Within hybrid DFT (HSE06), NiTa2O6 in P42/mnm (on the r2SCAN+rVV10 structure) (remark: on the structure from r²SCAN+rVV10) is found to have a high-frequency dielectric constant of 4.80.

In the lab, MgAl2O4 (Fd-3m) shows a highest zone-centre phonon of 782 cm⁻¹ (cubic spinel, single crystal, Raman spectroscopy). normal spinel magnesium aluminum oxide was studied in B3LYP (remark: without LO-TO splitting), where its highest-frequency Γ mode without LO–TO splitting equals 766 cm^-1.

Experimentally, ZnGa2O4 (Fd-3m) has a bulk modulus of 233 GPa (spinel). cubic spinel zinc gallate was studied in PET-MAD, Reuss's bound at 300 K, on a structure that the potential relaxed and DFT didn't, where its bulk modulus B0 equals 183 GPa.

Experimentally, BiCuOSe (P4/nmm) has a longitudinal speed of sound of 3290 m/s, a transverse speed of sound of 1900 m/s (298 K) and a Debye temperature of 243 K (polycrystal, from elastic constants, from ultrasonic speeds of sound). BiCuOSe (bismuth copper oxyselenide) in No. 129 was studied in BLYP, where its speed of sound for longitudinal waves equals 3.09 km/s, its shear wave velocity equals 1.24 km/s and its θ_Debye equals 131 K.

K2SO4 (sulfate of potash) in No. 62 was studied in revPBE, where its calculated bandgap equals 5.02 eV.

Experimentally, Pb2Nb2O3(SeO3)4 (C2/c) has a volume of 15.45 Å³/atom (293 K, diffraction). Within revTPSS, Pb2Nb2O3(SeO3)4 in No. 15 is found to have a mean atomic volume of 16.0 Å^3/atom.

FeSO4 in Pnma was studied in AM05 (remark: in its own antiferromagnetic order), where its net spin moment equals 0.00 Bohr magnetons per atom.

Experimentally, CdGeP2 (I-42d) has a refractive index of 3.15 (chalcopyrite, at 10600 nm) and a size of the birefringence of 0.0135 (at 2100 nm, optically positive, prism). Within HSEsol, chalcopyrite cadmium germanium phosphide (remark: of the electrons alone, at long wavelengths) is found to have a real part of the refractive index of 3.16 and an optical anisotropy Δn of 0.0115.

ZnSc2S4 in Fd-3m was studied in r2SCANh, where its formation energy from the elements equals -1.90 eV/atom.

PbB4O7 in Pmn21 was studied in revTPSS, where its calculated bandgap equals 4.27 eV.

When LiCoO2 (R-3m) is measured, the volume is 8.04 Å³/atom (298 K, diffraction). Within HSEsol, layered LiCoO2 in R-3m is found to have a mean atomic volume of 7.7 Å^3/atom.

Within r2SCAN+D3, NbSe3 (niobium triselenide) in No. 11 is found to have a formation energy from the elements of -0.80 eV/atom.